r2SCAN meta-GGA gives AsFeNi2O6 (R3) a net moment of 0.50 μB/atom.
PBE+D3(BJ) gives Bi5AsSe3Te3 (P3m1) (remark: doubtful: the k-points may have missed a band edge, or a crossing of bands) a calculated band gap of 0.24 eV.
r2SCAN meta-GGA predicts that Pd2ScHg (Fm-3m) (remark: doubtful) has a mean Fermi velocity of 6.418 10⁵ m/s.
MACE-MPA-0 (machine-learned potential) gives In2GaAlSb4 (P-42m) a shear modulus (Hill average) of 20.73 GPa, a Young's modulus (Hill average) of 54.03 GPa, an elastic constant C11 of 62.17 GPa, an elastic constant C12 of 36.70 GPa, an elastic constant C13 of 37.69 GPa and an elastic constant C33 of 63.56 GPa.
rVV10+U gives BaSrZrTiO6 (Pmmm) a volume of 13.8 Å³/atom.
DFT (PBE) gives Sn2GeSi3N8 (Pm) (+2.4% uniaxial strain along [001]) a volume of 12.8 Å³/atom.
DFT (PBE) predicts that W3MoO12 (Pmm2) (-1.6% biaxial strain in the (001) plane) has an energy relative to the unstrained cell of 9.273 meV/atom and a mean in-plane stress, positive in tension of -6.133 GPa.
GFN1-xTB (tight binding) predicts that W3ReS2Se6 (Pm) (+1% biaxial strain in the (001) plane) has a volume of 18.5 Å³/atom.
DFT-LDA predicts that cubic WO3 (-0.8% uniaxial strain along [001]) has an energy relative to the unstrained cell of 2.206 meV/atom and a uniaxial stress, positive in tension of -5.686 GPa.
r2SCAN meta-GGA gives WIrO6 (P4/mmm) (+2.4% uniaxial strain along [001]) a volume of 13.8 Å³/atom.
PBE+D3(BJ) predicts that B2NP (P-6m2) has an energy of formation of 0.16 eV/atom.
PET-MAD-S 1.6+D3(BJ) (machine-learned potential) gives B3 ZnO (+1.6% uniaxial strain along [111]) (remark: without LO-TO splitting) a top optical phonon of 396 cm-1. As measured, ZnO (P63mc) has a highest zone-centre phonon of 552 cm⁻¹ (the silent B1 mode, at 10 K, by inelastic neutron scattering, on a single crystal).
r2SCAN meta-GGA predicts that MnSe (R-3m) (on the lattice of MnS) has a calculated band gap of 0.63 eV. Measurements on unstrained MnSe (NaCl type, Fm-3m) find a band gap of 2.5 eV.
DFT (PBE) predicts that half-Heusler YPdBi (F-43m) (remark: without LO-TO splitting) has a top optical phonon of 153 cm-1.
DFT (PBEsol) predicts that LiRhAl2 (Fm-3m) has a density of 5.087 g/cm³, a mean distance to the nearest neighbour of 2.590 Å, a lattice constant a of 5.981 Å and a mean distance from the Rh site to its 8 nearest neighbours of 2.590 Å. Experiment gives it a = 5.977 Å (diffraction).
DFT (PBEsol) predicts that MnFePd3Co3 (P2/m) (+1.5% biaxial strain in the (010) plane) has a net moment of 1.54 μB/atom.
r2SCAN meta-GGA predicts that rock-salt LiCl (Fm-3m) (+1% biaxial strain in the (001) plane) has a static permittivity of 13.4. In the lab, unstrained LiCl (Fm-3m) shows a static permittivity of 11.989 (300 K).
DFT (PBEsol) gives LiCuIn2Te4 (I-4) (+3% biaxial strain in the (001) plane) a hole mass (harmonic mean over directions) of 0.184 m_e, an energy relative to the unstrained cell of 7.065 meV/atom and a mean in-plane stress, positive in tension of 1.186 GPa.
MACE-MPA-0 (machine-learned potential) predicts that InAlSb2 (P-4m2) has a volume of 32.8 Å³/atom.
vdW-DF-cx gives Ca2CdGe (Fmmm) a density of states within about 0.4 eV of the Fermi level of 0.396 states/eV per atom.
DFT (PBE) gives Ba3CdV2O9 (P-3m1) an energy of formation of -2.40 eV/atom.
DFT (PBEsol) predicts that cubic double perovskite Ba2YNbO6 (-4.5% uniaxial strain along [111]) has a lowest optical phonon at the zone centre (negative if imaginary) of -120.6 cm⁻¹.
DFT (PBEsol) gives CuAu-ordered Ga2AsSb (P-4m2) (+2.4% biaxial strain in the (001) plane, other dimensions held) (remark: without LO-TO splitting) a top optical phonon of 227 cm-1.
GW (G₀W₀@PBE) predicts that ScInN2 (P4/mmm) has a calculated smallest direct gap of 1.479 eV.
DFT (PBE) predicts that Y3Sc2In3N8 (Pm) (+1.5% uniaxial strain along [010]) has a calculated band gap of 1.18 eV.
PBE+U gives CoVO2F4 (P3_1) an energy of formation of -2.30 eV/atom.
r2SCAN meta-GGA predicts that hexagonal InN (+3% uniaxial strain along [0001]) has a calculated band gap of 0.00 eV. When unstrained InN (wurtzite, P63mc) is measured, the band gap is 0.69 eV (298 K).
RPBE gives Ta2W3Re (Cmm2) a density of states within about 0.2 eV of the Fermi level of 0.525 states/eV per atom.
DFT (PBEsol) predicts that Ti2AlCu (P4mm) has a density of states within about 0.2 eV of the Fermi level of 0.783 states/eV per atom, a mean Fermi velocity of 2.542 10⁵ m/s, a Drude plasma energy (mean over directions) of 3.543 eV, a Drude plasma energy (in the basal plane) of 3.779 eV, a Drude plasma energy (along c) of 3.018 eV and a resistivity times mean free path, ρλ (mean over directions) of 11.80 10⁻¹⁶ Ω m².
DFT (PBE) predicts that Ta2VMoP4 (Pm) (+2% uniaxial strain along [010]) has a longest distance from P to its first shell of neighbours of 3.001 Å and a mean transverse strain of -0.430 %.
GFN1-xTB (tight binding) predicts that NbW2MoSe8 (Imm2) (+1.5% biaxial strain in the (010) plane) has a volume of 19.1 Å³/atom.
PET-OMAD-S (machine-learned potential) predicts that willemite-II Si3N4 (I-43d) (+2.4% biaxial strain in the (111) plane, other dimensions held) has an energy relative to the unstrained cell of 20.92 meV/atom and a mean in-plane stress, positive in tension of 13.95 GPa.